CuSe [P6_3mc] by PBE+D3(BJ) -> mean atomic volume 19.9 Å3/atom [experiment: CuSe (P63/mmc): volume 19.31 Å³/atom (diffraction)]